Computed values

| crystal | symmetry | system | method | result | lab value |
|---|---|---|---|---|---|
| trigonal SrLaZn₂Si₂ | No. 164 | +0.75% biaxial strain in the (0001) plane | PBEsol | volume per atom 22.6 Å³ per atom | - |
| rhombohedral Ti (titanium) | No. 166 | -0.8% uniaxial strain along [1-100] | r²SCAN | volume per atom 17.3 Å³ per atom | unstrained Ti (P63/mmc): volume 17.66 Å³/atom (diffraction) |
| In2AlGa5P6Sb2 | Pm | - | LDA | calculated band gap 0.00 eV | - |
| Ca2LaInS4 | P2/m | -2.4% biaxial strain in the (001) plane | PET-OMat-S (machine-learned potential) | energy relative to the unstrained structure 7.086 meV per atom; mean in-plane stress σ∥ (positive = tensile) -1.867 GPa | - |
| Ti2ZrMoTe8 | P2/m | - | rVV10 | D(E) averaged from about 0.4 eV below to about 0.4 eV above EF 0.599 states/eV per atom; spin polarisation in the vicinity of the Fermi level 5.93 %; largest atomic spin magnetic moment 0.962 μ_B | - |
| trigonal Sn₂NiF₆ | No. 147 | spins ferromagnetic | rVV10 | effective mass of electrons 2.62 m_e | - |
| tetragonal Cu₉Hg₂Ge | No. 123 | - | r²SCAN+SOC | D(E) averaged from about 0.4 eV below to about 0.4 eV above EF 0.264 states/eV per atom | - |
| Co2AlSi | Fm-3m | spins ferromagnetic | PBEsol | length of lattice vector a 5.561 Å; crystal density 6.680 g/cm^3; mean nearest-neighbour (NN) spacing 2.408 Å | - |
| orthorhombic Ag₂SnSe₂Te | No. 36 | - | HSE06 | calculated band gap 0.85 eV | - |
| monoclinic ordered GeS₁.₅Se₀.₅ | No. 6 | - | r²SCAN+D3(BJ) | volume per atom 20.4 Å³ per atom | - |
| tetragonal Li₂CdGeS₄ | No. 121 | - | AM05 | effective mass of electrons 0.26 m_e | - |
| rhombohedral EuNi₄Sb₂ | No. 166 | - | r²SCAN | volume per atom 17.4 Å³ per atom | - |